DFT results

α-zinc phosphide (space group P42/nmc, No. 137) by SevenNet-0 (machine-learned potential) => volume 18.9 Å³ per atom [lab value: volume = 18.59 Å³/atom (diffraction)]
HgS (space group P3121) by LAK => volume 23.4 Å³ per atom [lab value: volume = 23.55 Å³/atom (diffraction)]
ClLaLiP (space group R3m, No. 160) by PBE+D3(BJ) => volume 23.8 Å³ per atom
MoS3SeTa (space group P3m1, No. 156), under biaxial strain of +2% in the (0001) plane by PBE+D3(BJ) => volume 19.3 Å³ per atom